Crystal; Space group; experiment; Method; Remark; Result
Y₂O₃; P4₂/mcm; "Y2O3 (Ia-3): cohesive energy = 7.257 eV per atom (heats of formation); Y2O3 (phase not stated): density = 5.061 g/cm³ (single crystal, 108 K)"; r²SCAN; -; "crystal density 4.70 g/cm3; cohesive energy per atom 6.86 eV/atom"
Ge₂Se₅; C2; -; r²SCAN+rVV10; -; "crystal density 4.73 g/cm3; energy above the lowest-energy combination of other phases 16 meV atom⁻¹; cohesive energy per atom 3.33 eV/atom"
AgMn₂AlTe₄; C2; -; r²SCAN+rVV10; -; magnetic moment 0.00 Bohr magnetons per atom
MgWMo₂Se₆; Imm2; -; r²SCAN+rVV10; -; ΔHf -0.69 eV/atom
RuIr₂O₇; P2₁/c; -; r²SCAN+rVV10; -; "crystal density 9.02 g/cm3; energy above the lowest-energy combination of other phases 34 meV atom⁻¹; cohesive energy per atom 5.13 eV/atom; Fermi-level density of states 0.32 per eV per atom"
Mg2ZrCr; P4/nmm; -; r²SCAN; -; magnetic moment 0.00 Bohr magnetons per atom
CaMnZnP₂; P3m1; -; r²SCAN; -; volume per atom 19.2 Å3/atom
AgPt₂S₃; P-3m1; -; r²SCAN; -; magnetic moment 0.00 Bohr magnetons per atom
NaSrAuHgAs₂; Pmma; -; r²SCAN+rVV10; -; ΔHf -0.67 eV/atom
Ti3Zn2N; P4132; -; r²SCAN; -; "modulus of rigidity 106 GPa; elastic modulus 260 GPa"
Y₃TiO₆; P-1; -; r²SCAN+U; -; magnetic moment 0.00 Bohr magnetons per atom
Sr₅GeAs₂; Pnma; -; r²SCAN; -; "crystal density 4.03 g/cm3; energy above the lowest-energy combination of other phases 9 meV atom⁻¹; cohesive energy per atom 3.40 eV/atom"
FeSc2RuTe6; F222; -; r²SCAN+rVV10; -; volume per atom 26.6 Å3/atom
C₃N(001) slab; C2/m; -; r²SCAN+rVV10; -; surface energy per unit area 0.23 J/m2
SnGeSiS6; P1; -; r²SCAN+rVV10; -; "crystal density 3.30 g/cm3; energy above the lowest-energy combination of other phases 10 meV atom⁻¹; cohesive energy per atom 3.97 eV/atom"
PtWCl6; C2/m; -; r²SCAN+rVV10; -; "crystal density 5.06 g/cm3; energy above the lowest-energy combination of other phases 83 meV atom⁻¹; cohesive energy per atom 3.69 eV/atom"
BaNi₂Cl₆; Pnma; -; r²SCAN+U; -; ΔHf -1.60 eV/atom
Y₂Te₃; P-4m2; -; the learned potential PET-MAD, at its own relaxed structure and not DFT's; -; "mean atomic volume of the MLFF-optimized structure 31.88 Å3/atom; formation energy from a machine learning potential at its own optimized geometries -1.665 eV/atom; MLIP energy above competing phases (MLIP-relaxed structures) 54 meV atom⁻¹"
Y₂Cr₂S₅; P-1; -; r²SCAN+rVV10; -; "crystal density 4.09 g/cm3; energy above the lowest-energy combination of other phases 38 meV atom⁻¹; cohesive energy per atom 5.22 eV/atom"
NiScSe; P-1; -; r²SCAN+rVV10; the magnetic order is undecided; magnetic moment 0.09 Bohr magnetons per atom
Fe₂Co₄AlGe(100) slab; Amm2; -; r²SCAN; -; surface energy per unit area 2.30 J/m2
Na₂HfS₃; Cmcm; -; HSE06; -; calculated band-gap energy 2.19 eV
BaGa₁₂O₁₉(10-13) slab; P6₃mc; -; r²SCAN; may be polar; surface energy per unit area 1.82 J/m2
L12 ScRh₃; -; volume = 14.81 Å³/atom (diffraction); r²SCAN; -; volume per atom 14.8 Å3/atom